DFT-PBEsol gives NiSi2 in Fm-3m (remark: without LO-TO splitting) an ω_max(Γ) of 330 1/cm.
DFT-PBEsol gives ZnBeS2 in R3m (+2% (0001) biaxial strain) (remark: without LO-TO splitting) an ω_max(Γ) of 570 1/cm.
DFT-PBEsol predicts that alpha-Ga2O3 in R-3c (+2.4% biaxial strain in the (0001) plane) (remark: without LO-TO splitting) has an ω_max(Γ) of 639 1/cm. In the lab, Ga2O3 (corundum, R-3c) shows a highest zone-centre phonon of 686.7 cm⁻¹ (film, Raman scattering).
DFT-PBEsol gives Li2ThN2 in P-3 (at 6 GPa) (remark: without LO-TO splitting) an ω_max(Γ) of 596 1/cm.
SevenNet-l3i5 (machine-learned potential) gives SrAl2ZrO6 in I-42m (remark: without LO-TO splitting) an ω_max(Γ) of 720 1/cm.
PET-OMat-S+D3(BJ) (machine-learned potential) gives chalcopyrite InCuSe2 in I-42d (under biaxial strain of +1.5% in the (001) plane, other dimensions fixed) (remark: without LO-TO splitting) an ω_max(Γ) of 200 1/cm. In experiments on unstrained InCuSe2 (I-42d), the highest zone-centre phonon is 212 cm⁻¹ (unpolarised far-infrared reflectivity).
DFT-PBE predicts that ScN in F-43m (lattice fixed to that of GaN) (remark: without LO-TO splitting) has an ω_max(Γ) of 662 1/cm. In experiments on ScN (Fm-3m), the highest zone-centre phonon is 340.7 cm⁻¹ (film, spectroscopic ellipsometry).
Stillinger-Weber (force field) gives Zn3SeTe2 in P3m1 (remark: without LO-TO splitting) an ω_max(Γ) of 309 1/cm.